Compound	Space group	System	Functional	Remark	Result	measured
Sc5ZrRh6	Cmmm	(010) surface, 20.2 Å film	DFT-r2SCAN	-	specific surface energy 1.67 J/m^2	-
Hf$_3$Te$_2$	I4/mmm	Mg$_{\mathrm{Hf}}$ (13-fold site), 1/15 substitution	DFT-HSE06	-	N(E) within ~0.4 eV of E$_F$ 0.406 states/eV per atom	-
Be2Re	P63/mmc	-	DFT-HSE06	-	calculated band gap E$_g$ 0.00 eV	-
Pd$_2$FePt$_3$Co$_2$Ni$_2$	I4mm	-	DFT-PBEsol	-	ΔE$_f$ -0.05 eV per atom	-
Y$_2$ScZr$_3$N$_6$	C2/m	-	PET-OMat-S (machine-learned potential)	-	bulk modulus 197 GPa	-
inverse trirutile WV$_2$O$_6$	-	-	OFR2	-	cell spin magnetic moment 8 μB; maximum site-projected spin moment 1.724 μB	ordered moment = 0.9 μB (for V, neutron powder diffraction)
Mg7Zn2Al2	C2/m	(010) surface, 8.2 Å film	DFT-HSE06	doubtful	N(E) within ~0.2 eV of E$_F$ 0.312 states/eV per atom	-
Mg$_2$Hf$_2$Ti	I4/mmm	-	DFT-r2SCAN	-	a-axis lattice constant 3.022 angstrom; c 23.25 angstrom	-
Gd$_3$Ag$_3$SiGe$_2$	P$\bar{6}$	-	DFT-PBEsol	-	volume 20.1 A^3/atom	-
NiCu$_2$Zn$_3$	P4/mmm	-	DFT-PBEsol	-	single-crystal elastic constant C33 166.1 GPa; single-crystal elastic constant C44 93.37 GPa; Poisson's ratio from the Hill-averaged bulk and shear moduli 0.341; longitudinal wave velocity of the polycrystalline aggregate 4.946 km s⁻¹; polycrystalline transverse sound velocity 2.429 km s⁻¹; Debye temperature derived from elastic moduli 354.4 K	-
Sc2AuAl3	P63/mmc	-	DFT-r2SCAN	-	ΔE$_f$ -0.67 eV per atom	-
AlIn2As3	Cmc21	-	DFT-HSE06	-	hole effective mass (harmonic mean over directions) 0.175 m0; isotropic shear modulus μ (Hill approximation) 33.67 GPa; VRH Young's modulus 85.88 GPa; excess enthalpy over a mechanical mixture of P63mc InAs and P63mc AlAs 0.568 meV per atom; Poisson's ratio from the Hill-averaged bulk and shear moduli 0.275; empirically predicted hardness H$_V$ 5.084 GPa	-